PBEsol run on IrO2 (P42/mnm) finished: heat of formation = -0.9 eV atom⁻¹; vs lab value: formation enthalpy -242.7 kJ/mol (298.15 K)
BEEF-vdW run on Sr2SnSe5 (P21212) finished: heat of formation = -1.2 eV atom⁻¹
PBE run on iron trigallide (P4₂/mnm, no. 136) finished: heat of formation = -0.2 eV atom⁻¹; vs lab value: formation enthalpy -0.257 eV/atom (powder, 298 K, direct synthesis calorimetry)
PBE+U run on Mo₃Zn₂O₈ (P6₃mc, no. 186) finished: heat of formation = -1.8 eV atom⁻¹
r2SCAN+D3 run on In₂BP₃O₁₂ (P6₃/m, no. 176) finished: heat of formation = -2.3 eV atom⁻¹
PBE0 run on Sn₂Na₃ClF₆ (R3̄c, no. 167) finished: heat of formation = -2.5 eV atom⁻¹
BLYP run on CZTSe (I4̄2m, no. 121) finished: heat of formation = -0.4 eV atom⁻¹; vs lab value: Cu2ZnSnSe4 (I-4): formation enthalpy -391.91 kJ/mol (298 K, calorimetry from elements)
revPBE run on AlTa₄C₃ MAX phase finished: heat of formation = -0.6 eV atom⁻¹
HSE06 run on 211 MAX phase AlTa₂C finished: heat of formation = -0.6 eV atom⁻¹
SCAN run on V₂MnO₄ (Fd3̄m, no. 227) finished: heat of formation = -2.5 eV atom⁻¹
RPBE run on cubic Laves phase yttrium dialuminide finished: heat of formation = -0.5 eV atom⁻¹; vs lab value: formation enthalpy -151 kJ/mol (298 K)
vdW-DF-cx run on hexagonal La2O2S (P-3m1) finished: heat of formation = -3.3 eV atom⁻¹; vs lab value: formation enthalpy -1724 kJ/mol (powder, average of compiled experimental values)
MACE-MPA-0 (a learned potential that was trained on PBE), at its own relaxed structure and not DFT's run on beta-lead dioxide (P4₂/mnm, no. 136) finished: heat of formation = -0.8 eV atom⁻¹; vs lab value: formation enthalpy -277.4 kJ/mol (plattnerite, 298.15 K)
PBEsol run on alpha-Sn₂Hg₃K₂S₈ finished: heat of formation = -0.5 eV atom⁻¹
vdW-DF2 run on pyrochlore ytterbium titanate finished: heat of formation = -3.4 eV atom⁻¹
r2SCAN+D4 run on hexagonal palladium silicide finished: heat of formation = -0.7 eV atom⁻¹; vs lab value: formation enthalpy -240.2 kJ/mol
HSE06 run on NaCl-type lanthanum nitride finished: heat of formation = -1.4 eV atom⁻¹; vs lab value: formation enthalpy -302 kJ/mol (rock salt)
LDA run on gold monoselenide (C2/m, no. 12) finished: heat of formation = 0.0 eV atom⁻¹; vs lab value: formation enthalpy -9.008 kJ/mol
HSE06+D3 run on CdSmCsSe₃ (Cmcm, no. 63) finished: heat of formation = -1.6 eV atom⁻¹
r2SCAN0 run on samarium aluminate perovskite finished: heat of formation = -3.7 eV atom⁻¹; vs lab value: formation enthalpy -1790 kJ/mol (perovskite, 298 K)
HSEsol run on Sn₂K₂S₅ (C2/c, no. 15) finished: heat of formation = -0.9 eV atom⁻¹
PBE run on Nowotny chimney-ladder Mn₁₅Si₂₆ finished: heat of formation = -0.4 eV atom⁻¹
HSE06+D3 run on TbB2 (P6/mmm) finished: heat of formation = -0.7 eV atom⁻¹
vdW-DF-cx run on Cr2N (P-31m) finished: heat of formation = -0.5 eV atom⁻¹; vs lab value: formation enthalpy -30 kcal/mol (298.15 K)